Simulation summary

HSE run on r-boron monosulfide finished: calculated minimum direct band gap = 4.27 eV
HSE run on MgFe3AlZrO9 (P3c1) finished: calculated minimum direct band gap = 3.05 eV
HSE run on sodium gold fluoride (NaAuF2) (R-3m) finished: calculated minimum direct band gap = 4.21 eV, calculated energy gap including spin-orbit interaction = 2.70 eV
HSE run on alpha-PbO2-type titanium(IV) oxide finished: calculated minimum direct band gap = 4.27 eV; vs experimental value: TiO2 (anatase, I41/amd): smallest direct gap 3.5 eV
r²SCAN+rVV10 run on BiPtAlSe4 (Cm) finished: calculated minimum direct band gap = 0.80 eV
HSE run on KCrTe2 (Fd-3m) finished: calculated minimum direct band gap = 1.05 eV
r²SCAN+U run on Co2FeSbO6 (Pna21) finished: calculated minimum direct band gap = 1.70 eV
r²SCAN+U run on lithium manganese aluminum oxide (Li3MnAl3O7) (R-3m) finished: calculated minimum direct band gap = 2.13 eV
r²SCAN+rVV10 run on SiSO4 (P1) finished: calculated minimum direct band gap = 1.80 eV
HSE run on K3TlAt4 (P6_3/mmc) finished: calculated minimum direct band gap = 3.61 eV
HSE run on copper(II) aluminate (CuAl2O4) (I4_1/amd) finished: calculated minimum direct band gap = 3.15 eV, ρ_calc = 4.62 g cm⁻³, energy above the convex hull of competing phases = 25 meV atom⁻¹; vs experimental value: CuAl2O4 (spinel, Fd-3m): density 4.6 g/cm³ (X-ray density)
HSE run on silver scandium fluoride (AgScF6) (Fm-3m) finished: calculated minimum direct band gap = 3.18 eV
HSE run on Y2Be2SiO7 (P-42_1m) finished: calculated minimum direct band gap = 7.01 eV, calculated energy gap including spin-orbit interaction = 7.00 eV
HSE run on NiAs-type manganese monoselenide (P6_3/mmc) finished: calculated minimum direct band gap = 2.70 eV, ρ_calc = 5.50 g cm⁻³, energy above the convex hull of competing phases = 22 meV atom⁻¹; vs experimental value: MnSe (F-43m): band gap 3.4 eV (film); MnSe (cubic, Fm-3m): density 5.59 g/cm³ (288 K)
r²SCAN run on Ca2Ga(CN2)2N (Pmn21) finished: calculated minimum direct band gap = 2.98 eV
HSE run on clinoenstatite (magnesium metasilicate) finished: calculated minimum direct band gap = 6.76 eV; vs experimental value: MgSiO3 (enstatite, Pbca): band gap 8.8 eV (300 K, normal-incidence specular reflectance)
r²SCAN+U run on hafnium molybdenum oxide (HfMoO4) (P2/c) finished: calculated minimum direct band gap = 1.65 eV
r²SCAN+rVV10 run on In2TeSe5 (P1) finished: calculated minimum direct band gap = 1.33 eV
HSE run on scheelite-type barium molybdate(VI) finished: calculated minimum direct band gap = 5.59 eV; vs experimental value: optical gap 4.5 eV (scheelite, powder, ball-milled 5 h at 500 rpm, crystallite size 24 nm, UV-Vis absorption)
HSE run on Ag2CdSiS4 (I-42m) finished: calculated minimum direct band gap = 2.29 eV; vs experimental value: Ag2CdSiS4 (Pmn21): band gap 2.56 eV (powder, diffuse reflectance)
HSE run on TiGeNOF9 (P2_13) finished: calculated minimum direct band gap = 5.20 eV
HSE run on cesium barium titanium selenide (Cs2BaTiSe5) (P2_1) finished: calculated minimum direct band gap = 1.27 eV, calculated energy gap including spin-orbit interaction = 1.24 eV
HSE run on KSiB3 (R-3m) finished: calculated minimum direct band gap = 3.26 eV
HSE run on α-diiron trioxide finished: calculated minimum direct band gap = 3.45 eV; vs experimental value: smallest direct gap 2.58 eV (corundum, photoelectrochemical spectral response)
HSE run on magnesium zinc gallium nitride (MgZn2GaN3) (P6_3mc) finished: calculated minimum direct band gap = 1.43 eV
HSE run on magnesium manganese bismuth telluride (Mg10MnBi6Te2) (P3m1) finished: calculated minimum direct band gap = 0.78 eV
r²SCAN run on strontium palladium oxide (Sr2Pd2O5) (P2_1/m) finished: calculated minimum direct band gap = 1.03 eV
r²SCAN+rVV10 run on LiInPo2 (P-4m2) finished: calculated minimum direct band gap = 0.45 eV
r²SCAN run on YRuVO6 (Pmna) finished: calculated minimum direct band gap = 0.50 eV
r²SCAN+U run on copper oxide (Cu4O3) (I4_1/amd) finished: calculated minimum direct band gap = 1.33 eV; vs experimental value: Cu4O3 (tetragonal paramelaconite, I41/amd): smallest direct gap 1.65 eV (film, UV-vis transmittance and reflectance)
HSE run on TiMoO4F2 (Pm) finished: calculated minimum direct band gap = 4.10 eV
HSE run on TlI-type stannous sulfide finished: calculated minimum direct band gap = 1.11 eV; vs experimental value: SnS (orthorhombic puckered-layer (Pmcn), Pnma): smallest direct gap 1.28 eV (300 K, polarized reflection/transmission)